Task: estimate the HSE06 result for IrGe (Pnma).
Answer: electronic density of states near the Fermi level (within about 0.4 eV) 0.380 states/eV per atom

Task: estimate the PBEsol+DMFT result for TaNbMo2C2 (P3m1).
Answer: largest lasting magnetic moment of any d shell in the paramagnetic regime 0.047 Bohr magnetons, maximum instantaneous local moment of a d shell 1.749 Bohr magnetons and quasiparticle mass renormalisation 1.074

Task: estimate the r2SCAN result for ordered ZnGa0.5Al0.5 (C2/m) (at 16 GPa).
Answer: longest Al bond length in the first coordination shell 2.684 angstrom and change in cell volume -12.94 %

Q: What does LDA give for C6N6O3 (P63/m)?
A: The mean atomic volume is 11.8 Å³ per atom.

Q: What does r2SCAN give for KTl2TaSe4 (I-42m)?
A: The conduction-band effective mass is 1.11 m_0.

Q: What does revTPSS give for HfTi2ZrN4 (P3m1)?
A: The electronic density of states near the Fermi level (within about 0.2 eV) is 0.341 states/eV per atom.

Task: estimate the PET-MAD-S 1.6+D3(BJ) (machine-learned potential) result for ZrSnSSe3 (P3m1) (at 0.5 GPa) (remark: without LO-TO splitting).
Answer: maximum zone-center phonon frequency (no LO-TO splitting) 304 cm⁻¹

Q: What does PBEsol give for BeHgS2 (P-4m2)?
A: The lowest zone-centre optic mode frequency (negative when imaginary) is 61.50 cm⁻¹.

Q: What does HSE06 give for BaFeSO6 (P312)?
A: The total magnetic moment per atom is 0.22 μB/atom.

Q: What does r2SCAN give for KRbMg3GeP4 (P2) (+1.2% uniaxial strain along [001])?
A: The lowest zone-centre optic mode frequency (negative when imaginary) is 52.22 cm⁻¹.

Task: estimate the SCAN+rVV10 result for cubic perovskite SrFeO3 (Pm-3m).
Answer: computed band gap 0.00 eV
In experiments on SrFeO3 (Pm-3m), the band gap is 0.0 eV (film, ellipsometry).

Task: estimate the HSE06 result for CsCdBiCl6 (P312).
Answer: computed band gap 5.01 eV

Q: What does LDA+U give for CeC2 (I4/mmm)?
A: The computed band gap is 0.00 eV.
In experiments on it, the band gap is 0 eV (CaC2 type, metallic, no gap).

Q: What does PBEsol+DMFT give for Mg5TiAl2 (C222)?
A: The largest lasting magnetic moment of any d shell in the paramagnetic regime is 0.836 Bohr magnetons, the maximum instantaneous local moment of a d shell is 1.924 Bohr magnetons and the quasiparticle mass renormalisation is 1.391.

Q: What does PBEsol give for TaWPd2 (P4mm)?
A: The electronic density of states near the Fermi level (within about 0.2 eV) is 1.070 states/eV per atom and the Fermi velocity averaged over the Fermi surface is 2.695 10⁵ m/s.

Task: estimate the PBEsol+U result for calcite-type ZnCO3 (-3% biaxial strain in the (11-20) plane).
Answer: computed band gap 4.07 eV

Q: What does MS0 give for Mo2B3 (Imm2)?
A: The electronic density of states near the Fermi level (within about 0.2 eV) is 0.319 states/eV per atom.

Q: What does r2SCAN give for rhombohedral BiAlO3 (R3c)?
A: The lattice parameter along the a axis is 5.369 angstrom, the cell parameter along the c axis is 13.33 angstrom, the D_calc is 8.504 g/cm^3, the mean nearest-neighbor separation is 1.961 angstrom and the mean separation ⟨d⟩ between bismuth and its 6 closest neighbors is 2.414 angstrom.
Measurements on it find a = 5.375, c = 13.391 Å (powder) and a density of 8.201 g/cm³ (perovskite, from unit-cell volume).

Task: estimate the HISS result for InAl3Sb4 (Cm).
Answer: mean atomic volume 30.3 Å³ per atom

Q: What does HSE06 give for InGa3Sb2As2 (R3m)?
A: The mean atomic volume is 27.3 Å³ per atom.

Task: estimate the LDA result for AgICl6 (Fm-3m).
Answer: lowest zone-centre optic mode frequency (negative when imaginary) -52.68 cm⁻¹

Q: What does r2SCAN give for Ni7Ge (Fm-3m)?
A: The lowest zone-centre optic mode frequency (negative when imaginary) is 133.5 cm⁻¹.

Task: estimate the SCAN+rVV10 result for Rb2NaCaF6 (Fm-3m) (at 9 GPa).
Answer: mean atomic volume 14.5 Å³ per atom

Task: estimate the r2SCAN+SOC result for Ti2Sn (P63/mmc) (remark: doubtful: the average over energy may be far from the value at the Fermi level itself, and can even change the other way).
Answer: electronic density of states near the Fermi level (within about 0.2 eV) 0.470 states/eV per atom